First-principles data

formula; space group; method; volume [Å³ per atom]; expt.
Na6Ti14N21; P-3; DFT (r2SCAN); 10.9; -
Al8O7Cl8; Cmm2; r2SCAN+rVV10; 15.3; -
LiIO3; Pnma; hybrid DFT (HSE06); 12.3; LiIO3 (P42/n): volume = 14.76 Å³/atom (diffraction)
Mg10Al6B; P-3m1; DFT (r2SCAN); 19.0; -
pyrochlore Sm2Ge2O7; -; DFT (r2SCAN); 11.6; -
In32Te15S31Cl2; Cm; DFT (r2SCAN); 32.3; -
Bi2S; P-3m1; r2SCAN+rVV10; 30.1; -
W8Fe2Al; P4/nmm; DFT (r2SCAN); 15.0; -
Ca3CuGa2P3S; R3m; r2SCANh; 20.6; -
Sc3Ti3C5; Cm; DFT (PBEsol); 12.3; -
K6Na3Al3H4F14; Immm; DFT (r2SCAN); 13.2; -
Sr2Ca3Si2N6; C2/m; DFT (r2SCAN); 15.1; -
In3GaO6; R3; hybrid DFT (HSE06); 11.8; -
Zn12Sn12BiAs6P17; P1; r2SCANh; 23.6; -
LiB4; I-42m; DFT (r2SCAN); 7.4; -
Cs2B3C15; P63/mmc; DFT (r2SCAN); 15.3; -
Li2Sc2Zr5N8; P-3m1; DFT (r2SCAN); 11.4; -
Ni4Al3Si; R-3m; DFT (r2SCAN); 11.5; -
Co3Rh2Pd4; R-3m; DFT (r2SCAN); 13.5; -
MnTi3O6; P1; r2SCAN+U; 10.8; -
3R-NbSe2; R3m; vdW-DF-cx; 21.3; volume = 21.62 Å³/atom (diffraction)
LiGaZrSn2Ta2O13; C2221; hybrid DFT (HSE06); 11.4; -
Co15Ni3Pb; P-3; DFT (r2SCAN); 12.1; -
CeAl4; Imma; DFT (r2SCAN); 20.0; -